Computed values

Q: What does LDA give for HgPb5Se3Te3 [P3m1, #156] (remark: doubtful: the gap is so narrow that the bands may be inverted)?
A: The hole mass (harmonic mean over directions) is 0.335 m_e.

Task: estimate the WC result for tantalum phosphide [I4_1md, #109].
Answer: volume 16 Å³ per atom

Measurements on ZrS2 (1T, P-3m1) find a band gap of 1.68 eV.
Q: What does HSE06+D3(BJ) give for zirconium disulfide [R-3m, #166]?
A: The calculated band gap is 1.5 eV.

Experimentally, unstrained Bi2Se2Te (R-3m) has a volume of 29.43 Å³/atom (diffraction).
Task: estimate the LDA result for tetradymite-type Bi2Se2Te (-1.5% biaxial strain in the (0001) plane).
Answer: volume 29 Å³ per atom

Q: What does PBEsol give for Ru3WN4 [P3m1, #156] (remark: doubtful)?
A: The resistivity from phonons at 300 K (in the basal plane) is 27.97 μΩ cm and the electrons' mean free path at 300 K is 3.428 nm.

Task: estimate the CHGNet 0.3.0 (machine-learned potential) result for CuSrTeF [P4/nmm, #129] (-2.4% uniaxial strain along [100]).
Answer: volume 21 Å³ per atom

Q: What does PBEsol give for Rb3AlGa2O6 [C2/m]?
A: The calculated smallest direct gap is 3.319 eV.

Q: What does HISS give for InPb2O3F [P4/nmm, #129]?
A: The calculated smallest direct gap is 3.624 eV.